Simulation summary

Calculations on cubic Ca3GeN (space group Pm-3m) with HSE06 yield a calculated band gap of 0.0 eV.
With r2SCAN, we obtain for tetragonal NaNbO3 (space group P4/mbm) a calculated band gap of 2.1 eV. Experimentally, NaNbO3 (orthorhombic perovskite, Pbcm) has a band gap of 3.45 eV.
Calculations on monoclinic TaZrO4 (space group P21/c) with HSE06 yield a calculated band gap of 1.4 eV.
With HSE06, we obtain for trigonal Bi2Hg (space group P-3m1) a calculated band gap of 0.0 eV.
With HSE06, we obtain for orthorhombic NdRb5O4 (space group Pbca) (remark: 4f levels left out) a calculated band gap of 3.0 eV.
Calculations on orthorhombic Li2KAs (space group Pmmn) with DD-r2SCANH with spin-orbit coupling yield a calculated band gap of 2.0 eV.
With HSE06, we obtain for orthorhombic Zn2La2O5 (space group Pnma) a calculated band gap of 3.4 eV.
With r2SCAN, we obtain for hexagonal AlCa3N3 (space group P63/m) a calculated band gap of 1.2 eV.
With HSE06, we obtain for orthorhombic CuPd2Sr3 (space group Pnma) a calculated band gap of 0.0 eV.
Calculations on tetragonal Ti4Sr3BaO12 (space group I4mm) with HSE06 yield a calculated band gap of 3.4 eV. In the lab, Ba0.25Sr0.75TiO3 (alloy, Pm-3m) shows a band gap of 3.4 eV (film, UV-vis spectrophotometry).
Calculations on rhombohedral MgCdSn2S6O24 (space group R3) with r2SCANh yield a calculated band gap of 4.7 eV.
Calculations on rhombohedral Sc2GeSe (space group R-3m) with r2SCAN yield a calculated band gap of 0.0 eV.
With DD-r2SCANH with spin-orbit coupling, we obtain for monoclinic GePN3 (space group P21) a calculated band gap of 6.4 eV.
With r2SCAN, we obtain for Ti3Ge (space group I-4) (no spin) a calculated band gap of 0.0 eV.
With HSE06, we obtain for monoclinic Ga7Fe8NiTe8O48 (space group C2) a calculated band gap of 2.6 eV.
With HSE06, we obtain for orthorhombic Nb3NaO6 (space group Immm) a calculated band gap of 0.3 eV.
Calculations on orthorhombic Sn7HfO16 (space group Immm) with r2SCANh yield a calculated band gap of 3.2 eV.
Calculations on hexagonal Bi3OSe3 (space group P63/m) with HSE06 with spin-orbit coupling yield a calculated band gap of 0.0 eV.
With HSE06, we obtain for alpha-magnesium silver antimonide a calculated band gap of 0.3 eV. Experimentally, MgAgSb (I-4c2) has a band gap of 0.16 eV (estimate from experiment).
With evGW0, we obtain for Cd4BeTe5 (space group I-4) a calculated band gap of 2.3 eV.
Calculations on stannite CZGeS with DD-RSH-CAM with spin-orbit coupling yield a calculated band gap of 2.1 eV. Experimentally, it has a band gap of 2.25 eV (stannite, 300 K, direct).
Calculations on hexagonal FeCe3C3 (space group P63/m) with r2SCAN yield a calculated band gap of 0.0 eV.
Calculations on CuInTe2 (space group I-42d) with HSE06 yield a calculated band gap of 1.0 eV. In the lab, CuInTe2 (I-42d) shows a band gap of 1.06 eV.
With r2SCANh, we obtain for triclinic Bi15YO24 (space group P1) a calculated band gap of 3.5 eV.